{"formula": "Ca₂VO₄ (calcium vanadium oxide)", "sg": "Pbca", "xc": "r2SCAN+U", "maximum magnetic moment on an individual atom [μ_B]": 0.76, "volume magnetization μ_0M [T]": 0.00, "energy gain of the FM state over the most stable alternative spin configuration [meV per magnetic atom]": -35}
{"formula": "Mo2SiO5", "sg": "R32", "xc": "r²SCAN", "maximum magnetic moment on an individual atom [μ_B]": 0.58, "volume magnetization μ_0M [T]": 0.00, "energy gain of the FM state over the most stable alternative spin configuration [meV per magnetic atom]": -5}
{"formula": "MnCrF₇ (manganese chromium fluoride)", "sg": "C222₁", "xc": "r2SCAN+U+rVV10", "maximum magnetic moment on an individual atom [μ_B]": 2.39, "volume magnetization μ_0M [T]": 0.00, "energy gain of the FM state over the most stable alternative spin configuration [meV per magnetic atom]": -10}
{"formula": "Hf7Fe6Ge6H8", "sg": "I4/mmm", "xc": "r²SCAN", "remark": "the magnetic order is undecided", "maximum magnetic moment on an individual atom [μ_B]": 2.77, "volume magnetization μ_0M [T]": 0.20, "unsigned degree of spin polarisation at E_F [%]": 7, "energy gain of the FM state over the most stable alternative spin configuration [meV per magnetic atom]": -10}
{"formula": "V₃BrF₇", "sg": "P4₂/mmc", "xc": "r2SCAN+U", "maximum magnetic moment on an individual atom [μ_B]": 1.84, "volume magnetization μ_0M [T]": 0.48, "energy gain of the FM state over the most stable alternative spin configuration [meV per magnetic atom]": 5}
{"formula": "CaMn₂GeN₄", "sg": "Cmcm", "xc": "r²SCAN", "maximum magnetic moment on an individual atom [μ_B]": 3.14, "volume magnetization μ_0M [T]": 0.00, "energy gain of the FM state over the most stable alternative spin configuration [meV per magnetic atom]": -85}
{"formula": "ScTiSi (scandium titanium silicide)", "sg": "I4/mmm", "xc": "r²SCAN", "maximum magnetic moment on an individual atom [μ_B]": 0.84, "volume magnetization μ_0M [T]": 0.33, "unsigned degree of spin polarisation at E_F [%]": 24, "energy gain of the FM state over the most stable alternative spin configuration [meV per magnetic atom]": 24.9}
{"formula": "CuMnO₂ (copper manganese oxide)", "sg": "C2/c", "xc": "r2SCAN+U", "maximum magnetic moment on an individual atom [μ_B]": 3.42, "volume magnetization μ_0M [T]": 0.00, "energy gain of the FM state over the most stable alternative spin configuration [meV per magnetic atom]": -2, "experimental value": "CuMnO2 (triclinic, magnetically ordered, P-1): ordered moment = 3.05 μB (powder, for Mn, earlier neutron diffraction)"}
{"formula": "Co₂MnO₃ (cobalt manganese oxide)", "sg": "Imm2", "xc": "r2SCAN+U", "maximum magnetic moment on an individual atom [μ_B]": 3.93, "volume magnetization μ_0M [T]": 0.16, "energy gain of the FM state over the most stable alternative spin configuration [meV per magnetic atom]": -141}
{"formula": "Sc₃TiO₂N₂", "sg": "P4/mmm", "xc": "r²SCAN", "maximum magnetic moment on an individual atom [μ_B]": 0.60, "volume magnetization μ_0M [T]": 0.00, "unsigned degree of spin polarisation at E_F [%]": 0.00, "energy gain of the FM state over the most stable alternative spin configuration [meV per magnetic atom]": -34.3}
{"formula": "CoSc₂ZrO₆ (cobalt scandium zirconium oxide)", "sg": "P1̄", "xc": "r2SCAN+U", "maximum magnetic moment on an individual atom [μ_B]": 2.61, "volume magnetization μ_0M [T]": 0.00, "energy gain of the FM state over the most stable alternative spin configuration [meV per magnetic atom]": -1}
{"formula": "ThTi6N2", "sg": "P1", "xc": "r²SCAN", "remark": "the magnetic order is undecided", "maximum magnetic moment on an individual atom [μ_B]": 0.14, "volume magnetization μ_0M [T]": 0.00, "unsigned degree of spin polarisation at E_F [%]": 0.00, "energy gain of the FM state over the most stable alternative spin configuration [meV per magnetic atom]": 0.0}